α-manganese arsenide [P6_3/mmc, #194] by optB88-vdW => volume 15.8 Å³ per atom [experimental value: MnAs (Pnma): volume = 16.73 Å³/atom (diffraction)]
Sn2CSi5 [Cmm2, #35] by r2SCAN => volume 20.4 Å³ per atom
ordered Hf1.5Ti0.5N [Amm2, #38], +1.2% axial strain in the [001] direction by PBE => volume 14.8 Å³ per atom
PbCdH4 [P4/mmm, #123], 4 GPa by PET-OMAD-S (machine-learned potential) => volume 11.3 Å³ per atom
Cu [Fm-3m] by BLYP => volume 12.6 Å³ per atom [experimental value: volume = 11.60 Å³/atom (diffraction)]
ordered SnS0.25Se0.25Te0.5 [C2/m, #12] by MACE-MPA-0 (machine-learned potential) => volume 29.5 Å³ per atom
Na3InF6 [Fm-3m] by MACE-MPA-0+D3(BJ) (machine-learned potential) => volume 15.5 Å³ per atom
orthorhombic tridymite (silica) [C222_1, #20], +2% (100) biaxial strain by PET-OMAD-S (machine-learned potential) => volume 16.2 Å³ per atom [experimental value: unstrained SiO2 (C2221): volume = 15.08 Å³/atom (diffraction)]
Nb2ZrPdSi4 [Pm, #6] by MS2 => volume 16.0 Å³ per atom
ordered GaP0.5As0.5 [P3m1, #156] by r2SCAN+rVV10 => volume 21.3 Å³ per atom
ordered In0.4Ga0.4Al0.2As [R3m, #160], +1% axial strain in the [11-20] direction by PBEsol => volume 25.0 Å³ per atom
Sn2Pb3CGe4 [R3m, #160] by PET-MAD-S 1.6 (machine-learned potential) => volume 28.2 Å³ per atom
LaIrPb3 [I4mm, #107] by PBEsol => volume 28.1 Å³ per atom
ZrScInC [P-6m2, #187] by PET-MAD-S 1.6 (machine-learned potential) => volume 18.5 Å³ per atom
rocksalt silver chloride by r2SCAN => volume 21.3 Å³ per atom [experimental value: volume = 21.33 Å³/atom (diffraction)]
ordered CdTe0.5Se0.5 [Cm, #8], +3% axial strain in the [010] direction by PBE => volume 32.9 Å³ per atom
ordered PdGe0.5Si0.5 [P2_1/m, #11] by SevenNet-l3i5 (machine-learned potential) => volume 16.0 Å³ per atom
Cd2HgSeTe2 [P3m1, #156] by PBEsol => volume 32.3 Å³ per atom
YGa2AlN4 [R3m, #160] by PBE => volume 10.7 Å³ per atom
HfP2S6 [Fdd2], +0.5% biaxial strain in the (001) plane by PET-MAD-S 1.6 (machine-learned potential) => volume 27.8 Å³ per atom
AgCuAs2S2 [Pmc2_1, #26], +1.6% axial strain in the [100] direction by PBEsol => volume 20.8 Å³ per atom
GaAlAs2 [Ima2] by GFN1-xTB (tight binding) => volume 22.8 Å³ per atom
TiGeO4 [P2_1/c, #14], -1.5% axial strain in the [100] direction by rigid-ion Morse (force field) => volume 9.9 Å³ per atom
ordered GeS0.375Se0.25Te0.375 [C2/m, #12], 1.5 GPa by r2SCAN => volume 22.6 Å³ per atom